Computed values

vdW-DF3-opt2 run on MgZnHfO4 [Cm] finished: volume per atom = 13.0 Å3/atom
DFT-PBEsol run on AgCd2AlTe4 [I-42m], -1.5% biaxial strain in the (001) plane finished: volume per atom = 31.6 Å3/atom
vdW-DF run on SrMg2Si2 [I4/mmm] finished: volume per atom = 23.5 Å3/atom
HSEsol run on Ba2Ni2In [R-3m], 4 GPa finished: volume per atom = 27.7 Å3/atom
DFT-PBEsol run on BaP3 [C2/m], biaxial ε∥ = +1%, (100) plane finished: volume per atom = 24.2 Å3/atom
hybrid DFT (HSE06) run on BaSiN2 [Cmce] finished: volume per atom = 15.1 Å3/atom; vs experimental value: volume = 15.09 Å³/atom (150 K, diffraction)
DFT-PBEsol run on La2Ni8PtSi [Immm] finished: volume per atom = 14.2 Å3/atom
CAM-B3LYP+SOC run on MgHg3S2Se2 [R3m] finished: volume per atom = 26.8 Å3/atom
r2SCAN+SOC run on W2GeSi3 [Cm] finished: volume per atom = 13.8 Å3/atom
DFT-PBEsol run on orthorhombic Ta3N5, biaxial ε∥ = +0.75%, (010) plane finished: volume per atom = 12.8 Å3/atom; vs experimental value: unstrained Ta3N5 (Cmcm): volume = 12.73 Å³/atom (diffraction)
PET-OMAD-S (machine-learned potential) run on ZrSiC2 [Pmn21] finished: volume per atom = 11.5 Å3/atom
hybrid DFT (HSE06) run on BaRh2Si [R-3m] finished: volume per atom = 21.2 Å3/atom
DFT (r2SCAN) run on La3YLu2Se3S3 [Cm] finished: volume per atom = 24.0 Å3/atom
DFT (LDA) run on LuAlSn [P-6m2] finished: volume per atom = 21.1 Å3/atom
DFT (r2SCAN) run on beta-WP2, biaxial ε∥ = +2%, (100) plane finished: volume per atom = 15.2 Å3/atom; vs experimental value: unstrained WP2 (Cmc21): volume = 14.64 Å³/atom (diffraction)
DFT-PBEsol run on β-ZrSi, -1.2% [010] uniaxial strain finished: volume per atom = 17.1 Å3/atom; vs experimental value: unstrained ZrSi (Cmcm): volume = 17.49 Å³/atom (diffraction)